Calculated properties

Calculations on beta-disodium disulfide (biaxial ε$_{∥}$ = +3%, (0001) plane) with GLLB-SC yield a calculated direct band gap of 3.041 eV.
Calculations on NaGaAs (space group C2/m) (at 6 GPa) with PET-MAD-S 1.6 (machine-learned potential) (remark: without LO-TO splitting) yield a highest optical phonon frequency at Γ of 291 cm^-1.
In the lab, TlAgTe (Pnma) shows a volume of 27.44 Å³/atom (diffraction). Calculations on TlAgTe (space group Pnma, orthorhombic) with r2SCAN meta-GGA yield a volume per atom of 28 Å^3/atom.
With r2SCAN+rVV10, we obtain for germanium(II) selenide (GeSe) (space group R$\bar{3}$m, rhombohedral) (strained +1.2% in shear between [1$\bar{1}$00] and [11$\bar{2}$0]) a ΔE vs. the undeformed cell of 0.480 meV per atom and a shear stress of 0.539 GPa.
With PET-OMat-S (machine-learned potential), we obtain for TaBiBa$_{2}$O$_{6}$ (space group C2/m, monoclinic) a volume per atom of 16 Å^3/atom.
With r2SCAN meta-GGA, we obtain for Ti6N2O (space group P-31m) a volume per atom of 12 Å^3/atom.
With MACE-MPA-0 (machine-learned potential), we obtain for V$_{2}$LaBaO$_{5}$ (space group P4/mmm, tetragonal) a K$_{0}$ of 116 GPa.
Calculations on ReNb$_{2}$ZrS$_{8}$ (space group P3m1, trigonal) (biaxial ε$_{∥}$ = -0.8%, (0001) plane) with HISS yield a calculated bandgap of 0.0 eV.
Calculations on strontium gallium sulfide (SrGa$_{2}$S$_{4}$) (space group I422, tetragonal) with DFT-LDA yield a volume per atom of 22 Å^3/atom.
With r2SCAN+D3(BJ), we obtain for PtSnZr$_{2}$Se$_{8}$ (space group P3m1, trigonal) (biaxial ε$_{∥}$ = +3%, (0001) plane) (remark: without LO-TO splitting) a highest optical phonon frequency at Γ of 249 cm^-1.
With r2SCAN meta-GGA, we obtain for ZrNb2CN2 (space group I4mm) a volume per atom of 11 Å^3/atom.
Calculations on CuNiLaCa (space group Amm2, orthorhombic) with HSEsol yield a volume per atom of 23 Å^3/atom.